DFT results

Calculations on the (100) surface of LaSbTe in P4/nmm (4.4 Å film) with DFT-LDA yield a CBM depth below vacuum of 5.0 eV.
With r2SCAN meta-GGA, we obtain for a sheet of α-GeSe in Pnma (3 layers) a CBM depth below vacuum of 3.6 eV. Experimentally, GeSe (Pnma) has an electron affinity of 4.27 eV (ionisation energy less the band gap).